Simulation summary

Ru4GeSi (P-6m2) was studied in PBE, where its magnetization M equals 0.2 Bohr magnetons per atom.
CdCl2-type CoCl2 (R-3m) (+0.8% uniaxial strain along [11-20]) was studied in r2SCAN+rVV10, where its magnetization M equals 1.0 Bohr magnetons per atom.
Within PBEsol, full-Heusler MnPd2Sb (+1.6% uniaxial strain along [001]) is found to have a magnetization M of 1.1 Bohr magnetons per atom. As measured, unstrained MnPd2Sb (Fm-3m) has a saturation moment per atom of 1.1 μB (powder).
the strontium ruthenium tin oxide Sr2RuSnO6 (No. 87) (-2.4% uniaxial strain along [100]) was studied in vdW-DF-C09 (remark: not the ground state), where its magnetization M equals 0.2 Bohr magnetons per atom.
Within LDA (VWN), intermetallic Mn2AgZn (No. 123) (remark: not the ground state) is found to have a magnetization M of 1.7 Bohr magnetons per atom.
Within PW91, intermetallic Co2FeAl (No. 225) is found to have a magnetization M of 1.2 Bohr magnetons per atom. Measurements on Co2FeAl (Fm-3m) find a saturation moment per atom of 1.32 μB (L2_1, 4 K).
Within PBEsol, intermetallic MnPtNi2 (No. 25) is found to have a magnetization M of 1.2 Bohr magnetons per atom.
intermetallic FeCo (No. 221) (on the lattice of FePd) was studied in PBEsol, where its magnetization M equals 2.4 Bohr magnetons per atom. In the lab, unstrained FeCo (CsCl type (B2), Pm-3m) shows a saturation moment per atom of 2.35 μB (atomically ordered).
HfNb2TiO8 (Cmm2) was studied in PBE, where its magnetization M equals 0.1 Bohr magnetons per atom.
Within PBEsol, intermetallic MnPtNi6 (No. 225) is found to have a magnetization M of 1.0 Bohr magnetons per atom.
Within PBEsol, the tantalum chromium nitride TaCrN2 (No. 187) (at 6 GPa) is found to have a magnetization M of 0.2 Bohr magnetons per atom.
the barium chromium molybdenum oxide Ba4CrMo2O12 (No. 166) was studied in PBE+U, where its magnetization M equals 0.1 Bohr magnetons per atom.